First-principles data

Crystal & Symmetry & Case & Method & Remark & Result & expt. \\
\hline
Bi4Se4IBr3 & Cm & - & HSE06+D3(BJ) & - & volume per atom 31 Å3/atom & - \\
Al$_2$NP & No. 8 & - & HSE06 & - & theoretical E$_g$ 1.0 eV & - \\
Ag$_2$PtZn & No. 99 & - & HSE06 & - & theoretical E$_g$ 0.0 eV & - \\
AgInTe2 & I-42d & -2.4% biaxial strain in the (100) plane & PBEsol & without LO-TO splitting & ω$_{max}$(Γ) 170 1/cm & unstrained AgInTe2 (I-42d): highest zone-centre phonon = 168 cm⁻¹ (far-infrared reflectivity) \\
GeS & P21/m & - & vdW-DF3-opt2 & - & N(E) within ~0.4 eV of E$_F$ 0.100 states/eV per atom & - \\
CoMn$_2$Zn & No. 99 & (100) plane strained biaxially by -0.75% & PBEsol & doubtful & net magnetization 0.4 Bohr magnetons per atom & - \\
Br$_6$CsLi$_2$Sb & No. 148 & - & r2SCAN+D3(BJ) & - & static dielectric constant 10 & - \\
ordered Hg$_{0.5}$Zn$_{0.5}$Se & No. 122 & - & r2SCAN50 & - & theoretical E$_g$ 3.4 eV & - \\
ordered AgBiSe$_{0.5}$Te$_{1.5}$ & No. 12 & - & AM05 & - & theoretical E$_g$ 0.0 eV & - \\
Hg$_2$PbS$_4$Zn & No. 121 & - & PBEsol & doubtful & static dielectric constant 16 & - \\
Ba$_3$O$_8$Sb$_2$ & No. 166 & (0001) plane strained biaxially by +1.2% & HSE06 & - & lowest optical-branch frequency at the BZ center (negative for an imaginary mode) -57.81 1/cm & - \\
ordered Sc$_{0.6}$In$_{0.2}$Ga$_{0.2}$N & No. 160 & - & PET-OMAD-S (machine-learned potential) & - & formation energy from the elements -1.2 eV/atom & - \\
CrTa$_2$Ti & No. 123 & - & N12-SX & - & N(E) within ~0.2 eV of E$_F$ 0.914 states/eV per atom; average Fermi velocity 4.939 10⁵ m/s & - \\
AlMgRu & No. 47 & - & RPA@PBEsol & doubtful: it includes the strain energy of another functional's geometry & formation energy from the elements -0.2 eV/atom & - \\
Co$_4$Si & No. 87 & uniaxial strain ε = -0.5% along [001] & MACE-MPA-0 (machine-learned potential) & - & energy relative to the unstrained structure 0.133 meV atom⁻¹; longitudinal stress in uniaxial tension (+) or compression (−) -0.796 GPa & - \\
Ni3WB4 & Cm & - & r2SCAN+rVV10 & - & volume per atom 9 Å3/atom & - \\